Calculated properties

WCrSe4 [P-6m2], +4.5% shear strain between [1-100] and [0001] | rev-vdW-DF2 | mean distance to the nearest neighbour 2.486 Å | shortest distance from Cr to its first shell of neighbours 2.436 Å | longest distance from Cr to its first shell of neighbours 2.443 Å
AlB3N4 [P-43m], +1.5% uniaxial strain along [111] | PBE | energy relative to the unstrained cell 3.043 meV/atom | uniaxial stress, positive in tension 9.329 GPa
Cr3CoAg3O8 [C2/m] | PBE+U | volume 12.9 Å³ per atom
trichromium silicide [Pm-3n, no. 223], (110) in-plane biaxial strain of -2% | PET-OMat-S (machine-learned potential) | energy relative to the unstrained cell 14.54 meV/atom | mean in-plane stress, positive in tension -10.53 GPa
NiPtSi2 [Pmc2_1, no. 26] | PBE | volume 13.8 Å³ per atom
GaIn2SbAs2 [Imm2, no. 44] | PET-MAD-S 1.6 (machine-learned potential) | volume 28.6 Å³ per atom
NaCl-type iron mononitride | PBE (remark: not the ground state) | net magnetic moment 1.11 μB per atom
indium(II) telluride [C2/m, no. 12], at the lattice parameters of InSe | PBE+D3(BJ) | mean distance to the nearest neighbour 2.765 Å | mean distance from the Te site to its 3 nearest neighbours 2.829 Å
TaScBa2O6 [P4/mmm, no. 123], (001) in-plane biaxial strain of -3.6% | PBE (remark: without LO-TO splitting) | highest zone-center phonon frequency 674 cm⁻¹
Ti2CN [P3m1], -1.2% uniaxial strain along [0001] | PBE | volume 9.8 Å³ per atom
SnCdSTe [P3m1, no. 156], at the lattice parameters of CdHgSTe | LDA (VWN) (remark: doubtful) | density of states within about 0.2 eV of the Fermi level 0.118 states/eV per atom
NiCoCd3O6 [R-3c, no. 167] | r²SCAN | largest spin moment on one atom 1.040 μB
Li3Ge [Fm-3m, no. 225] | PBE | volume 15.2 Å³ per atom
AlInScN3 [I4mm, no. 107] | PBEsol | lattice constant a 3.150 Å | lattice constant c 13.14 Å | density 5.829 g/cm³ | mean distance to the nearest neighbour 2.078 Å
ordered AlAs0.5Sb0.5 [R3m, no. 160] | GW (G0W0 from PBE) | calculated smallest direct gap 1.154 eV
NbTaS2Te2 [P-6m2, no. 187], (0001) in-plane biaxial strain of +3% | PBE+D3(BJ) | volume 21.9 Å³ per atom
TiZrPtS6, freestanding sheet | HSE06 | calculated smallest direct gap 1.958 eV
Zr4Nb2CN5 [P-3m1] | MACE-MPA-0 (machine-learned potential) | elastic constant C44 133.5 GPa | Poisson's ratio (Hill average) 0.272 | longitudinal speed of sound in a polycrystal 8.168 km/s | transverse speed of sound in a polycrystal 4.575 km/s | elastic Debye temperature 665.9 K
ordered W0.5Mo0.5S2 [P-6m2, no. 187], under uniaxial strain of -1% in the [1-100] direction | PBE+D3(BJ) (remark: without LO-TO splitting) | highest zone-center phonon frequency 469 cm⁻¹
cubic SrTiO3 [Pm-3m], -2.4% uniaxial strain along [110] | PBEsol | mean electron effective mass 0.53 electron masses [measured: SrTiO3 (Pm-3m): electron mass 1.8 mₑ (roughly, a density-of-states mass, at light doping, below 9 K, from the electronic specific heat, on Nb-doped single crystals)]
Nb4LiNa3O12 [C2, no. 5] | r²SCAN | calculated smallest direct gap 4.334 eV
rocksalt lanthanum monoselenide [Fm-3m, no. 225] | SevenNet-l3i5 (machine-learned potential) | shear modulus (Hill average) 28.52 GPa | Young's modulus (Hill average) 75.95 GPa | elastic constant C11 182.1 GPa | elastic constant C12 21.69 GPa | elastic constant C44 11.79 GPa | Poisson's ratio (Hill average) 0.332
Sn2Ti2S5Te3 [Pm, no. 6], +2.4% biaxial strain parallel to (001), zero out-of-plane strain | LDA | calculated band gap 0.00 eV
ruthenium tetraboride [Pnnm, no. 58] | TPSS | density of states within about 0.2 eV of the Fermi level 0.238 states/eV per atom
ordered Mg0.5Hg0.5Se [P3m1, no. 156], -2.25% axial strain along [1-100] at fixed cross-section | HSE06@PBE | calculated band gap 1.13 eV
NiScRbN2 [P-4m2, no. 115] | MACE-MPA-0 (machine-learned potential) | formation energy -0.45 eV per atom
orthorhombic perovskite barium metatitanate, +1.5% biaxial strain parallel to (001), zero out-of-plane strain | r²SCAN | calculated band gap 2.79 eV [measured: unstrained BaTiO3 (tetragonal, P4mm): band gap 3.3 eV]
Ga2Ni9Nb [P4/mmm, no. 123], (001) in-plane biaxial strain of +1% | WC (remark: doubtful: the average over energy may be far from the value at the Fermi level itself, and can even change the other way) | density of states within about 0.4 eV of the Fermi level 0.544 states/eV per atom
Al2YSc4N7 [R3m, no. 160], at 16 GPa | PET-OMAD-S (machine-learned potential) | volume 10.0 Å³ per atom
Ge2Sn [P3m1, no. 156], (0001) in-plane biaxial strain of -0.75% | GFN1-xTB (tight binding) | energy relative to the unstrained cell 1.107 meV/atom | mean in-plane stress, positive in tension -0.758 GPa
RhCo2 [P-6m2], -1% uniaxial strain along [0001] | PBE | volume 12.2 Å³ per atom
TaW2MoS8 [Pmm2], +6.75% shear strain between [100] and [001] | PBE | density of states within about 0.4 eV of the Fermi level 0.215 states/eV per atom